At the an independent-particle absorption spectrum (r2SCAN+rVV10, shifted to HSE06's gap) level, the rubidium lithium niobium selenide Rb$_{2}$LiNbSe$_{4}$ (Fddd, #70) shows a calculated height of the onset of absorption above the band gap of 0.18 eV, a birefringence at 589 nm of 0.140 and a refractive index at 589 nm of 2.38.
According to r2SCAN+rVV10, TaVW (Imma) has a volume of 16.0 Å³ per atom.
According to r2SCAN meta-GGA, La3Zn3Ge2SbO14 (P3) has a formation energy of -2.44 eV per atom.
At the r2SCAN, from the Fermi surface level, Ti4GaSn (P-6m2) shows a mean plasma frequency of 2.21 eV.
At the derived from AMSET without the carriers' screening of phonons (r2SCAN's bands fitted to HSE06's, with spin-orbit coupling), and from the phonons' Boltzmann equation (r2SCAN+rVV10) level, chalcopyrite BeP$_{2}$Sn shows a peak figure of merit with electrons at 900 K for the lattice scaled from 300 K of 0.299.
At the r2SCAN's bands fitted to HSE06's (with spin-orbit coupling) level, the cadmium beryllium telluride Cd$_{4}$BeTe$_{5}$ (I$\bar{4}$, #82) shows a band gap of the bands used, in HSE06 with spin-orbit coupling of 1.68 eV.
At the DD-RSH-CAM with spin-orbit coupling level, the barium hafnium nitride BaHfN$_{2}$ (P4/nmm, #129) shows a calculated band gap of 2.55 eV. Experiment gives it a band gap of 2.17 eV (polycrystal, optical absorption edge).
At the r2SCAN meta-GGA level, a (104) slab of Sc-Os-Pt compound Sc$_{4}$OsPt$_{3}$ (P4/mmm, #123) shows a surface energy of 1.57 J/m².
At the r2SCAN+U level, the strontium copper oxide Sr$_{4}$Cu$_{2}$O$_{7}$ (Cmmm, #65) shows a bulk modulus of 58 GPa.
At the r2SCAN meta-GGA level, the scandium zirconium nitride Sc$_{3}$Zr$_{5}$N$_{8}$ (R$\bar{3}$m, #166) shows a volume of 11.8 Å³ per atom.
At the r2SCAN meta-GGA level, Ni19Ge12 (C2) shows a volume of 12.3 Å³ per atom.
At the r2SCAN0, of the electrons alone, at long wavelengths level, tetragonal double perovskite barium yttrium tantalate shows a birefringence of 0.007 and a refractive index of 1.969.